Calculated properties

marcasite-type RuAs$_{2}$
functional: rVV10
lattice constant a: 5.544 Å
lattice constant b: 6.314 Å
lattice constant c: 3.053 Å
expt.: a = 5.41, b = 6.17 Å (on the paper's own axes)